Simulation summary

Hg₂O₆S₂ (P-1) by rev-vdW-DF2 => theoretical lowest direct bandgap 2.43 eV
MgBeC (P4/nmm), temperature: 300 by r2SCAN+rVV10 => lattice thermal conductivity along [001] at 300 K obtained by solving the BTE with r2SCAN force constants 11.26 W/(m K)
Tm(OH)2Cl (Pnma) by r2SCAN+D4 => atomic volume 11 Å3/atom [experiment: volume = 11.57 Å³/atom (140 K, diffraction)]
Mg₃N₁₆Zr₁₂ (R-3m) by r²SCAN => G 107 GPa, Young's modulus of elasticity 271 GPa